formula  space group  case  method  remark  result  measured
ordered Ga0.5Al0.5O  R-3m, #166  ε_[1-100] = +1.2%, uniaxial  r²SCAN  -  length of lattice vector c 18.17 Å; crystal density 5.146 g/cm3; mean nearest-neighbor separation 1.931 Å; shortest Al nearest-neighbour distance 1.891 Å; maximum first-shell bond length around aluminum 1.906 Å; average lateral strain -0.174 %  -
Cl4 I2 Tl2 Zr1  C2/m, #12  -  r²SCAN  -  theoretical VBM–CBM gap 2.8 eV  -
yttrium indium scandium nitride (YIn2ScN4)  Pm, #6  with the lattice vectors of YIn2GaN4  HSE06  without LO-TO splitting  ω_max(Γ) 674 1/cm  -
intermetallic CdSn3  I4/mmm, #139  -  GGA-PBEsol  -  average volume per atom 25 Å3/atom  -
intermetallic Sc3RhZn2  P4/mmm, #123  -  PET-OMat-S (machine-learned potential)  -  heat of formation -0.6 eV/atom  -
hexagonal FeGe  -  -  r2SCAN-L  -  theoretical VBM–CBM gap 0.0 eV  band gap 0 eV (hexagonal kagome (CoSn type), metallic, no gap)
intermetallic ScNi4Pb  Cmmm, #65  -  GGA-PBEsol  without LO-TO splitting  ω_max(Γ) 334 1/cm  -
magnesium copper phosphide (MgCuP)  P63mc, #186  -  PET-OMAD-S (machine-learned potential)  doubtful: it relaxed to a cell whose proportions differ from the given one's by over 8%  lowest q = 0 optical phonon frequency ν_opt (minus sign if imaginary) 76.41 1/cm  -
intermetallic MgRuGa  Cmcm, #63  -  HSE06  -  lowest q = 0 optical phonon frequency ν_opt (minus sign if imaginary) 99.51 1/cm  -
ScZr2AgCu2Al3  Amm2  -  GGA-PBEsol  -  near-Fermi-level density of states (DOS, window half-width ≈ 0.2 eV) 0.529 states/eV per atom; VRH shear modulus G 61.84 GPa; aggregate Young's modulus Y (VRH) 158.2 GPa; Voigt-Reuss-Hill Poisson ratio ν_VRH 0.280; longitudinal wave velocity of the polycrystalline aggregate 5.844 km s⁻¹; transverse acoustic velocity vT in polycrystalline form 3.233 km s⁻¹  -
scandium iron cobalt carbide (ScFeCo2C)  P4/mmm, #123  -  r²SCAN  -  net magnetization 0.4 μ_B/atom  -
scandium titanium oxide (Sc4TiO8)  C2/m, #12  under biaxial strain of -1.5% in the (010) plane  r²SCAN  without LO-TO splitting  ω_max(Γ) 726 1/cm  -
intermetallic MgNiCuZn  F-43m, #216  -  HSE06  -  second-order elastic constant C44 76.25 GPa; Voigt-Reuss-Hill Poisson ratio ν_VRH 0.343  -
CuAu-I Ga0.5Al0.5As  -  (100) biaxial strain, ε∥ = -2.25%, ε⊥ = 0  LDA  -  total energy per atom referenced to zero strain 13.31 meV atom⁻¹; average in-plane stress (σxx + σyy)/2 (tensile > 0) -4.404 GPa  -
intermetallic SrAu5  F-43m, #216  -  GGA-PBEsol  -  bulk modulus B0 115 GPa  -
Al2 S1 Si1  I-42d, #122  -  AFQMC  -  cohesive energy per atom 4.194 eV/atom  -
ordered Ba0.5Sr0.5Ag2  Immm, #71  -  r2SCAN+rVV10  -  average volume per atom 27 Å3/atom  -
intermetallic HfZr2Ni  P4/mmm, #123  with the lattice vectors of HfZr2Pd  GGA-PBEsol  -  near-Fermi-level density of states (DOS, window half-width ≈ 0.2 eV) 0.974 states/eV per atom; mean Fermi velocity ⟨vF⟩ 3.006 10⁵ m/s  -
copper tin arsenide (CuSn2As3)  Cc, #9  -  r²SCAN  -  lattice parameter along the a axis 7.213 Å; cell length b 12.49 Å; length of lattice vector c 7.231 Å; crystal density 5.692 g/cm3; mean nearest-neighbor separation 2.458 Å; β angle of the conventional unit cell 109.6 °  -
InAlAsSb  Pmm2  -  BEEF-vdW  -  average volume per atom 30 Å3/atom  -
Cs1 Cu3 S1 Se1  P3m1, #156  -  PET-OMAD-S (machine-learned potential)  -  second-order elastic constant C44 15.21 GPa; Voigt-Reuss-Hill Poisson ratio ν_VRH 0.271; longitudinal wave velocity of the polycrystalline aggregate 2.652 km s⁻¹; transverse acoustic velocity vT in polycrystalline form 1.487 km s⁻¹; Debye temperature derived from elastic moduli 163.7 K  -
Ga2AlP2As  I-4m2  at 4 GPa  r²SCAN  -  relative change in volume ΔV/V0 -4.225 %  -
HgAl4Sb4S  R3m  -  r²SCAN  -  lowest q = 0 optical phonon frequency ν_opt (minus sign if imaginary) 21.23 1/cm  -
intermetallic CuAg  I41/amd, #141  -  GGA-PBEsol  -  average volume per atom 14 Å3/atom  -
intermetallic Ta2Rh2In  I4/mmm, #139  -  r²SCAN  -  near-Fermi-level density of states (DOS, window half-width ≈ 0.2 eV) 0.675 states/eV per atom; ħω_p (directional average) 3.656 eV; unscreened plasma energy in the basal plane 3.498 eV; ħω_p,c 3.954 eV; orientation-averaged ρλ product 13.88 10⁻¹⁶ Ω m²; ab-plane ρ × λ 15.37 10⁻¹⁶ Ω m²  -
Ag2HfWO6  R-3  -  GGA-PBEsol  without LO-TO splitting  ω_max(Γ) 881 1/cm  -
intermetallic KBaBi  F-43m, #216  -  r²SCAN  -  heat of formation -0.9 eV/atom  -
ScGaAl  P-6m2  -  r²SCAN  -  ab-plane ρ × λ 20.45 10⁻¹⁶ Ω m²; ρ × λ parallel to the c axis 10.18 10⁻¹⁶ Ω m²  -
intermetallic NbRh2Hg  I4/mmm, #139  -  HSE06  -  bulk modulus B0 226 GPa  -
CsAlF4  P4/mmm  on the lattice of RbAlF4  HSE06  -  lowest q = 0 optical phonon frequency ν_opt (minus sign if imaginary) 95.92 1/cm  -
intermetallic TiAuGa  F-43m, #216  -  MACE-MPA-0 (machine-learned potential)  -  heat of formation -0.3 eV/atom  -
potassium titanium hydride (K2TiH6)  P-62m, #189  -  WC  -  Debye temperature derived from elastic moduli 522.5 K  -